First-principles data

| Compound | Symmetry | Case | measured | Theory | Remark | Result |
|---|---|---|---|---|---|---|
| Nb8Al2C3N3 | P-3m1 | +2.25% uniaxial strain along [0001] | - | PBE | - | mean density of states in a window of roughly ±0.4 eV centred on EF 0.411 states/eV per atom; E_strain 5.538 meV per atom; uniaxial tensile stress (negative in compression) 6.145 GPa |
| NbWMo2Se8 | Pmm2 | +1.6% biaxial strain in the (010) plane, other dimensions held | - | GFN1-xTB (tight binding) | - | computed VBM–CBM gap 0.00 eV |
| orthorhombic Na9Ga4 | Cmcm, #63 | +2% (001) biaxial strain | - | r2SCAN | - | unit-cell parameter a 5.446 angstrom; cell length b 9.437 angstrom; cell length c 27.14 angstrom; crystal density 2.314 g cm⁻³; mean nearest-neighbour (NN) spacing 2.896 angstrom; shortest Ga–X distance (X in the first shell) 2.386 angstrom |
| tetragonal Mg5ZnS6 | P4/mmm, #123 | - | - | r2SCAN | - | single-crystal elastic constant C33 150.8 GPa; single-crystal elastic constant C44 60.09 GPa |
| rhombohedral Zn3InGaO6 | R3m, #160 | uniaxially strained by +3% along [0001] | unstrained Zn3InGaO6 (R-3m): electron mass 0.2 m_e (Seebeck coefficient against carrier density) | LDA | - | electron effective mass 0.15 mₑ |
| trigonal Ga2AlN3 | P3m1, #156 | P3m1 configuration, 17% heteroatomic pairs | - | HSEsol | doubtful: it includes the strain energy of another functional's geometry | total energy with respect to the P3m1 configuration with 33% unlike-atom pairs -0.770 meV per atom |
| monoclinic ordered Ta2.5Nb2.5Ge3 | Cm, #8 | - | - | PET-OMat-S (machine-learned potential) | - | lowest zone-centre optic mode frequency (negative when imaginary) 87.31 1/cm |
| orthorhombic ordered Mg0.5Zn0.5O | Pmn21, #31 | uniaxial [010] strain of +3%, laterally clamped | Mg0.5Zn0.5O (alloy): band gap 4.5 eV (film, metastable solid solution) | PBE+D3(BJ) | - | computed VBM–CBM gap 1.74 eV |
| WMoS4 | - | sheet, +1.5% biaxial strain in its plane | - | HSE06@PBE | - | ionisation energy 5.94 eV |
| Ge3ZrO8 | P-4m2 | - | - | PBE | - | computed min. direct gap 1.210 eV |
| tetragonal Co5Pt3Ni2 | P4/mmm, #123 | - | - | PBEsol | - | formation enthalpy 0.00 eV per atom |
| rhombohedral Pt4AgPdSn2 | R3m, #160 | - | - | PBEsol | - | computed VBM–CBM gap 0.00 eV |